tetragonal Pb₂TiNbO₆ (#123), Bi replacing Pb, substituted fraction x = 1/8 by HSE12 → density of states within about 0.4 eV of the Fermi level 0.280 states/eV per atom
(101) tetragonal Sc₅Ru₄Pt surface (#123), t_film = 6.2 Å by HSE06 (remark: doubtful) → work function 3.37 eV
hexagonal AuCuGa₂O₄ (#187), Pt replacing Cu, substituted fraction x = 1/4 by HSE12s → computed gap between filled and empty levels 0.421 eV, net spin moment of the cell 1 μB, largest spin moment on one atom 0.421 μB
cubic KVCl₆ (#216), Mo replacing vanadium, substituted fraction x = 1/4 by HLE17 → net spin moment of the cell 1 μB, largest spin moment on one atom 0.863 μB
monoclinic LiTlCl₄ (#12) by HSE06+D3 → mean spacing of the layers 5.976 Å
(001) orthorhombic Ir₂Pt surface (#63), t_film = 9.6 Å by HSE06 → work function 5.72 eV
orthorhombic Ba₂GaAsP (#59) by PBEsol → density of states within about 0.4 eV of the Fermi level 0.321 states/eV per atom
Ti3Zn3N (Fd-3m) by HSE06 → energy of formation -0.74 eV per atom
orthorhombic WTiMo₂S₈ (#44), neutral S antisite on the Mo site, simulation box of 24 atoms by HSE06+D3(BJ) → density of states within about 0.4 eV of the Fermi level 0.224 states/eV per atom
PbRuTeO6 (P312) by PBEsol → lattice constant a 5.263 Å, lattice constant c 5.306 Å
(100) tetragonal Ag₄Zn₅ surface (#139), t_film = 4.1 Å by r2SCAN → density of states within about 0.2 eV of the Fermi level 0.480 states/eV per atom
trigonal ordered HfSe₁.₄Te₀.₆ (#156), neutral vacancy on the Te sublattice (site 1 of 3), simulation box of 45 atoms by r2SCAN+D3(BJ) → mean outward shift of the defect site's first shell of neighbours 0.270 Å, largest shift of a host atom 0.293 Å
rhombohedral Ti₃VWC₅ (#160) by HSE06 → density of states within about 0.4 eV of the Fermi level 0.274 states/eV per atom
Rh4CuAl5 (P4/mmm) by HSE06 (remark: doubtful: it includes the strain energy of another functional's geometry) → energy of formation -1.13 eV per atom
monoclinic Be₃SeS₂ (#12) by LDA → volume 15.9 Å³ per atom
monoclinic Sc₄IrBi₂ (#15), Cu replacing Ir, substituted fraction x = 1/4 by HSE06 (remark: doubtful: the cell isn't fully relaxed) → substitution energy 2.04 eV
monoclinic CdZn₂Se₃ (#9) by HSE06 → lattice constant a 7.153 Å, lattice constant b 12.42 Å, lattice constant c 7.137 Å, density 5.325 g/cm³, mean distance to the nearest neighbour 2.496 Å, β of the conventional cell 109.2 °
wurtzite-stannite Ag₂HgSnSe₄ by r2SCAN → lattice constant a 8.459 Å, lattice constant b 7.506 Å, lattice constant c 7.106 Å [observed: a = 8.461, b = 7.34, c = 6.99 Å (diffraction, on the paper's own axes)]
(010) orthorhombic scandium(III) sulfide surface (#70), t_film = 10.3 Å by PBEsol → surface energy 0.56 J/m²
trigonal NaAcFeH₆ (#156), neutral Na antisite on the Fe site, simulation box of 54 atoms by PBEsol → net spin moment of the cell 1 μB, largest spin moment on one atom 0.277 μB
MnCo2Ge (Fm-3m), Na substituting for Ge, 25% Na by PBEsol → lattice constant a 5.678 Å, mean distance from the doped site to its 8 nearest neighbours 2.541 Å, change in volume per atom 1.314 %
monoclinic MgZnSiO₄ (#10) by r2SCAN (remark: doubtful) → hole mass (harmonic mean over directions) 2.749 m_e
KAsF6 (C2/m) by SevenNet-0 (machine-learned potential) → volume 16.5 Å³ per atom [observed: KAsF6 (R-3): volume 14.17 Å³/atom (291 K, diffraction)]
CdCoOS, slab cut parallel to the (100) plane, ≈11-Å-thick layer, indices in the ordered crystal's lattice basis by BEEF-vdW → net moment 0.52 μB per atom
tetragonal Sc₆C₂Bi₃ (#139) by PBEsol (remark: without LO-TO splitting) → top optical phonon 565 cm⁻¹
tetragonal Nb₂Mo (#139) by PBEsol → energy of formation -0.10 eV per atom
(11-20) rhombohedral Pt₂CuIn₄ surface (#166), t_film = 4.3 Å by PBEsol → computed band gap 0.00 eV
triclinic Pb₂Sn₈Se₅Te₅ (#1), neutral vacancy on the Pb sublattice (next to 6 Se), simulation box of 40 atoms by r2SCAN → mean outward shift of the defect site's first shell of neighbours 0.050 Å, largest shift of a host atom 0.290 Å
tetragonal InGa₃P₂Sb₂ (#115), Si replacing Ga (next to 4 Sb), substituted fraction x = 1/12 by r2SCAN → lattice constant a 4.191 Å, lattice constant c 11.78 Å, mean distance from the doped site to its 4 nearest neighbours 2.599 Å, change in volume per atom 0.407 %
(100) tetragonal Ir₅Co₄ surface (#139), t_film = 7.8 Å by r2SCAN+rVV10 (remark: not the ground state; doubtful: it includes the strain energy of another functional's geometry) → surface energy 3.13 J/m²
tetragonal RbK₂NbO₄ (#121) by SevenNet-l3i5 (machine-learned potential) (remark: without LO-TO splitting) → top optical phonon 785 cm⁻¹
tetragonal MoNi₂Si₂ (#127), neutral Si antisite on the Mo site, 30-atom cell, chemical potentials of the pure elements by r2SCAN+rVV10 → defect formation energy 2.34 eV